{"formula": "CaAu₅", "sg": "F-43m, no. 216", "case": "-3% biaxial strain parallel to (111)", "xc": "CHGNet 0.3.0 (machine-learned potential)", "atomic volume [Å^3/atom]": 20.2}
{"formula": "cubic perovskite SrNbO3", "sg": "Pm-3m", "experimental value": "SrNbO3 (Pnma): volume 13.07 Å³/atom (diffraction)", "xc": "CHGNet 0.3.0 (machine-learned potential)", "atomic volume [Å^3/atom]": 13.7}
{"formula": "ZrVSe₄", "sg": "Pc, no. 7", "xc": "GGA-PBEsol", "atomic volume [Å^3/atom]": 21.2}
{"formula": "Bi2O2Te", "sg": "I4/mmm", "xc": "GGA-PBEsol", "atomic volume [Å^3/atom]": 19.8}
{"formula": "InBAsSb", "sg": "Pmm2, no. 25", "case": "+0.5% biaxial strain parallel to (001)", "xc": "GGA-PBEsol", "atomic volume [Å^3/atom]": 22.4}
{"formula": "Ni₄GeSi₃", "sg": "Pm, no. 6", "case": "external pressure of 16 GPa", "xc": "PET-OMat-S (machine-learned potential)", "remark": "doubtful: it relaxed to a cell whose proportions differ from the given one's by over 8%", "atomic volume [Å^3/atom]": 11.5}
{"formula": "InS", "sg": "I4/mcm", "case": "+1.5% uniaxial strain along [001]", "experimental value": "unstrained InS (Pnnm): volume 23.29 Å³/atom (diffraction)", "xc": "SevenNet-0 (machine-learned potential)", "atomic volume [Å^3/atom]": 26.3}
{"formula": "sodium alanate", "sg": "I4₁/a, no. 88", "experimental value": "volume 11.92 Å³/atom (diffraction)", "xc": "GGA-PBEsol", "atomic volume [Å^3/atom]": 10.8}
{"formula": "Pb₂SnNbO₆", "sg": "P4/mmm, no. 123", "case": "external pressure of 9 GPa", "xc": "GGA-PBEsol", "atomic volume [Å^3/atom]": 12.8}
{"formula": "gallium fluoride", "sg": "R-3c, no. 167", "experimental value": "volume 11.77 Å³/atom (293 K, diffraction)", "xc": "GGA-PBEsol", "atomic volume [Å^3/atom]": 11.7}
{"formula": "MgBiVO5", "sg": "P21/c", "case": "+2.4% biaxial strain in the (001) plane", "xc": "PET-OMat-S (machine-learned potential)", "atomic volume [Å^3/atom]": 15.0}
{"formula": "calcium orthostannate", "sg": "Pbam, no. 55", "experimental value": "volume 13.02 Å³/atom (diffraction)", "xc": "r²SCAN", "atomic volume [Å^3/atom]": 13.1}
{"formula": "fcc copper", "experimental value": "volume 11.60 Å³/atom (diffraction)", "xc": "rSCAN", "atomic volume [Å^3/atom]": 11.5}
{"formula": "Ru₂CTe", "sg": "Pmn2₁, no. 31", "case": "-1.6% biaxial strain parallel to (001)", "xc": "PET-OMAD-S (machine-learned potential)", "atomic volume [Å^3/atom]": 15.1}
{"formula": "Hf₃ZrO₈", "sg": "P-4m2, no. 115", "xc": "PET-OMat-S (machine-learned potential)", "atomic volume [Å^3/atom]": 11.3}
{"formula": "RbSbP2", "sg": "Fd-3m", "xc": "GGA-PBE", "atomic volume [Å^3/atom]": 47.4}
{"formula": "Pd₂PSb₂Br", "sg": "P2₁, no. 4", "xc": "r²SCAN", "atomic volume [Å^3/atom]": 21.4}
{"formula": "ZrSiGeC", "sg": "R3m", "xc": "WC", "atomic volume [Å^3/atom]": 18.5}
{"formula": "Zr₂Ti₄NbN₇", "sg": "R-3m, no. 166", "case": "external pressure of 6 GPa", "xc": "rSCAN", "atomic volume [Å^3/atom]": 10.2}
{"formula": "Mg₃HgS₂Se₂", "sg": "Pmm2, no. 25", "xc": "GGA-PBE", "atomic volume [Å^3/atom]": 25.8}
{"formula": "Ga₅Te₃S₂", "sg": "I4/mmm, no. 139", "xc": "GGA-PBEsol", "atomic volume [Å^3/atom]": 22.1}
{"formula": "cubic BaTiO3", "sg": "Pm-3m", "case": "-0.5% uniaxial strain along [110]", "experimental value": "unstrained BaTiO3 (Pm-3m): volume 13.61 Å³/atom (diffraction)", "xc": "GGA-PBEsol", "atomic volume [Å^3/atom]": 12.6}
{"formula": "ZrTiN₂", "sg": "P-6m2, no. 187", "xc": "GGA-PBE", "atomic volume [Å^3/atom]": 10.8}
{"formula": "magnesium germanium nitride", "sg": "P3m1, no. 156", "case": "external pressure of 4 GPa", "xc": "GGA-PBEsol", "atomic volume [Å^3/atom]": 11.7}
{"formula": "Zr₃Si₃N₈", "sg": "P31c, no. 159", "xc": "PET-OMAD-S (machine-learned potential)", "atomic volume [Å^3/atom]": 13.5}
{"formula": "Si₂GeSn", "sg": "P3m1, no. 156", "case": "uniaxial [11-20] strain of +0.75%", "xc": "r²SCAN", "atomic volume [Å^3/atom]": 24.4}
{"formula": "MnFeNi₂P₂", "sg": "Pmn2₁, no. 31", "xc": "GGA-PBE", "atomic volume [Å^3/atom]": 11.1}
{"formula": "ZrV5CN5", "sg": "P3m1", "case": "-1% biaxial strain in the (0001) plane", "xc": "GGA-PBEsol", "atomic volume [Å^3/atom]": 8.8}
{"formula": "ScZnInO4", "sg": "R3m", "case": "+2% biaxial strain in the (0001) plane", "xc": "LDA", "atomic volume [Å^3/atom]": 12.5}
{"formula": "YSc₂InN₄", "sg": "P2/m, no. 10", "case": "+2.4% biaxial strain parallel to (001)", "xc": "PET-OMAD-S (machine-learned potential)", "atomic volume [Å^3/atom]": 12.7}
{"formula": "Cd₂PI", "sg": "P3m1, no. 156", "xc": "PET-OMAD-S (machine-learned potential)", "atomic volume [Å^3/atom]": 30.9}
{"formula": "TaHfW₂N₄", "sg": "Cm, no. 8", "xc": "GGA-PBEsol", "atomic volume [Å^3/atom]": 10.5}